DFT results

[r²SCAN] K1 P1 Zn1 (space group P6₃/mmc, hexagonal): elastic shear modulus = 30 GPa, Young's modulus of elasticity = 73 GPa
[r²SCAN] O10 Sn4 Ti1 (space group P-1, triclinic): magnetization M = 0.00 μB/atom
[r²SCAN] Ge4 Ni6 Sc1(01-12) slab (space group R-3m, rhombohedral): work function Φ = 4.31 eV
[r²SCAN] NaEuOsH6 (space group F-43m): average volume per atom = 10.5 Å3/atom
[r2SCAN+rVV10] In1 Se3 Y1 (space group R3m, rhombohedral) (remark: no self-trapped carrier was found): self-trapped hole (STH) binding energy = 0.00 eV
[the study of adsorption in HSE06+D4 (starting from r2SCAN+rVV10's structures)] chalcopyrite-type zinc germanium diphosphide(102) slab: hydrogen adsorption energy E_ads at the HSE06-D4 level = -0.74 eV
[HSE06] C32 F48 Ge1 Pt3 S16 (space group P-1, triclinic): calculated energy band gap = 1.09 eV
[PBEsol+U+V (U and V by linear response)] lanthanum vanadium trioxide (LaVO₃) (space group Pnma, orthorhombic), element: V: maximum atomic moment m_max within PBEsol+U+V = 1.52 μB
[r²SCAN] tI32-BaGe₃, spin-unpolarized: average volume per atom = 24.6 Å3/atom
[r2SCAN+rVV10] N1 Zr2(101) slab (space group P4₂/mnm, tetragonal): work function Φ = 3.15 eV
[r²SCAN] Al1 Mn2 Pt5 (space group Pbam, orthorhombic): average volume per atom = 14.8 Å3/atom
[the study of a defect (r2SCAN, against HSE06's band edges, with one trapped carrier's self-interaction removed)] ordered Al₂CSe₀.₅S₀.₅ (space group I-4, tetragonal), beryllium at the aluminum position (Be(Al)): E_form (mid-gap Fermi level, growth conditions favoring the defect) = 1.91 eV
[r²SCAN] Co5 Fe1 Ga2 (space group I4/mmm, tetragonal): elastic shear modulus = 92 GPa, Young's modulus of elasticity = 235 GPa
[r2SCAN+rVV10] ordered Mg₀.₅Cd₀.₅O(10-14) slab (space group R-3m, rhombohedral): electron affinity E_ea calculated with a semilocal XC functional = 3.12 eV, semilocal IP = 5.19 eV
[HSE06] GaAsO4 (space group Cmmm): calculated minimum direct band gap = 2.82 eV, calculated fundamental gap including spin–orbit effects = 2.82 eV
[r²SCAN] Mg1 Zr3(221) slab (space group Pm-3m, cubic): work function Φ = 3.58 eV
[r2SCAN+U] Mg24Ni7MnO32 (space group Pm-3m): average volume per atom = 9.3 Å3/atom
[r²SCAN] Lu2W3O12 (space group Pbcn), interstitial Ca: binding energy for single-Ca insertion = 1.05 eV, insertion voltage for a single Ca atom = 0.52 V, lattice volume expansion due to a single calcium interstitial = -39.4 Å^3, change in total magnetization of the cell upon insertion of one Ca atom = 2 μB
[r2SCAN+rVV10] O3 V1 Y1 (space group Pnma, orthorhombic) (remark: the magnetic order is undecided): maximum magnetic moment on an individual atom = 1.50 μB, saturation magnetisation μ_0M_s = 0.42 T [expt.: ordered moment = 1.6 μB (distorted perovskite, below 71 K, for V, neutron scattering)]
[r²SCAN] Al1 Ba2 Ge2 (space group Ibam, orthorhombic): elastic shear modulus = 17 GPa, Young's modulus of elasticity = 45 GPa
[r2SCAN+rVV10] Br6 In2 Sn1(21-31) slab (space group R3, rhombohedral): γ_surf = 0.17 J m-2
[r²SCAN] Hg2Cd3SeS4 (space group I-4m2): elastic shear modulus = 15 GPa, Young's modulus of elasticity = 42 GPa
[HSE06] S2 Te1 Zn3 (space group Cc, monoclinic): hole Fermi surface complexity factor (HSE06) = 1.3, smallest principal hole effective mass (HSE06) = 0.29 mₑ, largest eigenvalue of the HSE06 hole effective mass tensor = 1.87 mₑ, HSE06 minimum direct VB1–VB2 splitting near the VBM = 0.14 eV, assured p-type complexity factor at the HSE06 level = 1.3, assured hole DOS mass m_dh calculated with the HSE06 hybrid functional = 0.73 mₑ
[HSE06+D3] As1 Pt1 Se1 (space group Pbcn, orthorhombic): heat of formation = -0.42 eV atom⁻¹
[r²SCAN] Ru3 W1 (space group P6₃/mmc, hexagonal), single vanadium impurity atom: enthalpy of dissolution per V atom = -0.15 eV, solution enthalpy ΔH_sol of V at the solid solubility limit = 0.53 eV, V(cell with one V solute) − V(pristine cell) = -2.2 Å^3, V–vacancy binding energy = 0.11 eV
[r²SCAN] C2 Si1 V4 (space group Cmcm, orthorhombic), single ruthenium impurity atom: enthalpy of dissolution per Ru atom = 0.41 eV, solution enthalpy ΔH_sol of Ru at the solid solubility limit = 1.23 eV, V(cell with one Ru solute) − V(pristine cell) = 3.0 Å^3
[r2SCAN+rVV10] Ca3SnTe4 (space group R-3m): weighted surface energy γ̄ (Wulff shape) = 0.414 J m-2, flatness of the equilibrium crystal shape = 1.21, equilibrium crystal shape (ECS) elongation = 1, equilibrium crystal shape (ECS) sphericity Ψ = 0.84, formation energy of a 5 nm nanoparticle = -1.373 eV atom⁻¹
[r2SCAN+rVV10] In1 Sb1 Se1(001) slab (space group Pnma, orthorhombic): E_vac − E_VBM = 5.33 eV
[a fit to the RPA's screening (on r2SCAN's bands)] Ag1 K1 Se1 (space group P4/nmm, tetragonal): range-separation parameter = 1.23 Å⁻¹
[r2SCAN+rVV10] zirconium tin carbide MAX phase: heat of formation = -0.92 eV atom⁻¹
[r²SCAN] C6 Hf1 Nb5 (space group C2/m, monoclinic), interstitial nitrogen atom (Nᵢ): change in total magnetization of the cell upon insertion of one N atom = 0.00 μB
[r²SCAN] PtGa (space group P4/mmm): magnetization M = 0.00 μB/atom